Simulation summary

formula  space group  system  experimental value  theory  remark  result
Ti₃NbAl₂C₂ (titanium niobium aluminum carbide)  #156  -  -  DFT-PBEsol  -  density of states within about 0.4 eV of the Fermi level 0.380 states/eV per atom
fcc Au  -  Al on a lattice site, site fraction 1/27  -  PBE+D3(BJ)  doubtful  density of states within about 0.4 eV of the Fermi level 0.257 states/eV per atom
IrTe₂ (iridium telluride)  #12  -  -  r2SCAN+rVV10  -  density of states within about 0.4 eV of the Fermi level 0.234 states/eV per atom
Ti₄C₃N  #166  neutral N vacancy, periodic cell with 32 atoms  -  DFT-PBE  -  density of states within about 0.4 eV of the Fermi level 0.239 states/eV per atom
Zr2Ti3N5  R-3m  neutral Ti vacancy (site 1 of 2), 40-atom cell  -  DFT-r2SCAN  -  density of states within about 0.4 eV of the Fermi level 0.339 states/eV per atom
bcc In  -  -  In (I4/mmm): plasma energy = 10.9 eV (unrestricted Drude plus two-Lorentz fit)  rSCAN  -  density of states within about 0.4 eV of the Fermi level 0.461 states/eV per atom; Drude plasma energy (mean over directions) 10.28 eV; resistivity times mean free path, ρλ (mean over directions) 7.354 10⁻¹⁶ Ω m²
Ga2AlBi3  P3m1  neutral Bi-on-Ga antisite (site 2 of 2), 24-atom cell  -  DFT-PBE  -  density of states within about 0.4 eV of the Fermi level 0.182 states/eV per atom
GeSi₃C₃Sn  #8  -  -  revTPSS  -  density of states within about 0.4 eV of the Fermi level 0.098 states/eV per atom
Ti3CN2  P-3m1  P substituting for N, 12.5% P  -  DFT-PBE  -  density of states within about 0.4 eV of the Fermi level 0.385 states/eV per atom
TaNbVN₃ (tantalum niobium vanadium nitride)  #156  S-on-N substitution (next to 3 Ta and 3 V), site fraction 1/12  -  DFT-PBE  -  density of states within about 0.4 eV of the Fermi level 0.179 states/eV per atom
Ti2CSn MAX phase  P63/mmc  -  -  DFT-PBE  -  density of states within about 0.4 eV of the Fermi level 0.478 states/eV per atom
W2ReMoO8  -  sheet  -  rev-vdW-DF2  doubtful  density of states within about 0.4 eV of the Fermi level 0.273 states/eV per atom
MgCu₃S₂Se₂  #156  -  -  DFT-PBE  -  density of states within about 0.4 eV of the Fermi level 0.613 states/eV per atom
Ti₅Al₂C₃ MAX phase  -  -  -  DFT-r2SCAN  -  density of states within about 0.4 eV of the Fermi level 0.305 states/eV per atom
A15 Mo3Si  Pm-3n  -  -  DFT-PBEsol  -  density of states within about 0.4 eV of the Fermi level 0.504 states/eV per atom
W-Mo-Al compound WMoAl₁₀  #149  neutral W antisite on the Al site (site 4 of 5), periodic cell with 36 atoms  -  DFT-PBE  -  density of states within about 0.4 eV of the Fermi level 0.291 states/eV per atom